First-principles data

At the r2SCAN meta-GGA level, As1 N1 Sc3 in Cmcm, orthorhombic shows a bulk elastic modulus of 120 GPa.

At the r²SCAN+rVV10 level, the (210) face of ordered Mg0.5Zn0.5Ag in Fm-3m, cubic shows a work function Φ of 4.11 eV.

According to HSE06 hybrid DFT, I1 La1 Pd1 in P-3m1, trigonal has a computed VBM–CBM gap of 0.81 eV.

At the r²SCAN+rVV10 level, ZnIn2Te4 in I-4 shows a computed VBM–CBM gap of 1.33 eV. Experimentally, it has a band gap of 1.4 eV (roughly, a direct gap, at an unstated temperature, by optical absorption).

According to r2SCAN meta-GGA, the (101) face of β-ZrSb2 has a surface energy σ of 0.83 J m-2.

At the r²SCAN+rVV10 level, Ge1 Hg1 S1 in Pmmn, orthorhombic shows a crystallographic density D_x of 7.11 g cm⁻³, a formation energy ΔE_cp relative to the most competing phases of 83 meV per atom, a cohesive energy E_c of 2.74 eV per atom and a density of states at the Fermi level of 0.05 per eV per atom.

At the r2SCAN meta-GGA level, Sb2 Sc1 Zr3 in P4/nmm, tetragonal shows an average surface energy γ_avg of the Wulff particle of 1.16 J m-2, a Wulff area fraction of the main facet family of 43 %, an equilibrium crystal shape (ECS) flatness of 1.389, an elongation ratio of the Wulff shape of 1, a degree of sphericity of the equilibrium crystal habit of 0.90 and an energy of formation for a particle 5 nanometres in size of -0.572 eV per atom.

According to r2SCAN meta-GGA, Mn2 Ni1 in I4/mmm, tetragonal (non-spin-polarized) has a computed VBM–CBM gap of 0.00 eV.

According to r2SCAN meta-GGA, Be1 Cu1 Ga1 Se3 in Cc, monoclinic has a bulk elastic modulus of 72 GPa.

According to r2SCAN meta-GGA, Au2 Pd1 Y1 in Pmmn, orthorhombic has a ΔH_f of -0.81 eV per atom.

At the r2SCAN meta-GGA level, O4 Sb1 Sc1 in Cmmm, orthorhombic shows a computed min. direct gap of 2.38 eV.

At the r2SCAN meta-GGA level, Bi1 K1 O8 W2 in C2/c, monoclinic shows a cell volume per atom of 13.8 Å³ per atom.

According to r²SCAN+rVV10, the (11-20) face of Ca3 Mo1 O6 in R3, rhombohedral has a surface energy σ of 1.22 J m-2.

According to r2SCAN meta-GGA, the (110) surface of Zr2Nb2Rh in I4/mmm has a work function Φ of 4.13 eV.

According to r2SCAN meta-GGA, Ge2 K1 Ni3 in P63/mmc, hexagonal has a crystallographic density D_x of 5.61 g cm⁻³, a formation energy ΔE_cp relative to the most competing phases of 41 meV per atom, a cohesive energy E_c of 3.98 eV per atom and a density of states at the Fermi level of 0.50 per eV per atom.

According to HSE06 hybrid DFT, ordered Cd0.2Zn0.8S in R3m, rhombohedral has a computed min. direct gap of 2.75 eV and a computed E_gap with SO coupling of 2.72 eV. In the lab, Cd0.2Zn0.8S (alloy, F-43m) shows a band gap of 3.25 eV (film, 190 nm, optical absorption).

At the r2SCAN meta-GGA level, a neutral O vacancy (V_O) in Cu1 Nb1 O3 in C2/m, monoclinic shows a net magnetic moment of the vacancy supercell relative to the pristine supercell of 0.00 Bohr magnetons.

At the r2SCAN meta-GGA level, the (11-20) surface of Li3AlH6 in R-3 shows an ionization energy of 4.80 eV.

At the r2SCAN meta-GGA level, the (13-1) face of Ga8 Gd7 Lu1 O24 in Cm, monoclinic shows a surface energy σ of 1.50 J m-2.

At the r2SCAN meta-GGA level, the (10-10) face of Al1 Fe2 Tb1 in P-3m1, trigonal shows a surface energy σ of 1.42 J m-2.

At the HSE06 hybrid DFT level, orpiment (As2S3) in P21/c, monoclinic shows a computed min. direct gap of 2.94 eV and a computed E_gap with SO coupling of 2.72 eV. In the lab, it shows a band gap of 2.5 eV (monoclinic). In the lab, As2S3 (phase not stated) shows a smallest direct gap of 2.9 eV (single crystal, 10 K, strong direct-transition edge, optical absorption).

According to HSE06 hybrid DFT, double perovskite Sr2SmBiO6 has a cell volume per atom of 15.2 Å³ per atom.

According to r2SCAN meta-GGA, B1 K1 Li2 N2 in I4/mmm, tetragonal has a G of 31 GPa and a Young's modulus E of 79 GPa.

According to r²SCAN+rVV10, Sc3GaO6 in R-3 has a magnetic moment per atom of 0.00 Bohr magnetons per atom.